Simulation summary

[r2SCAN+U] Ni9CuO10 (space group P-1): bulk modulus B = 209 GPa
[PBEsol+DMFT at 600 K with a fixed double counting] In5Co4Fe (space group P4/mmm): magnetic-ion share of the DMFT DOS at the gap edge where that share is smaller (0 if gapless or if a wide band sets the gap) = 0.00 %
[r2SCAN+U] VMnBiO5 (space group P21/c): cell volume per atom = 14.6 Å^3/atom
[r²SCAN] Mo3RbS3 (space group P63/m): formation enthalpy = -0.96 eV per atom
[r²SCAN] Heusler Co2TiAl (space group Fm-3m): largest local moment = 1.11 μB, saturation magnetization = 0.00 T, absolute value of the spin polarization at EF = 0.00 %, lowest energy among non-FM spin configurations, referenced to FM = -23 meV per magnetic atom; vs experiment: ordered moment = 0.35 μB (for Co), net moment = 0.185 μB/atom
[r2SCAN+rVV10] NaGaTe2 (space group I4/mcm): D_calc = 5.10 g cm⁻³, energy relative to competing phases = -3 meV per atom, energy of cohesion = 3.00 eV per atom
[r²SCAN] IrTaSi (space group Pnma): exothermicity of the N2 uptake reaction = 3.17 eV per molecule, relative mass taken up as N2 in the first step = 7.0 %
[r²SCAN] ZrCu4Se4 (space group P-43m): cell volume per atom = 20.8 Å^3/atom
[r²SCAN] fcc Hg, (211) surface: ionization potential (IP) = 4.53 eV
[HSE] TiLi4S4 (space group I-42m): calculated Eg = 3.49 eV
[r²SCAN] FeCo5Ga2 (space group I4/mmm) (remark: the crystal is unstable): exothermicity of reaction with solid S = 1.50 eV per S atom
[r2SCAN+U] CrAsO4 (space group Pnma) (remark: the magnetic order is undecided): largest local moment = 2.41 μB, saturation magnetization = 0.52 T, lowest energy among non-FM spin configurations, referenced to FM = 0.0 meV per magnetic atom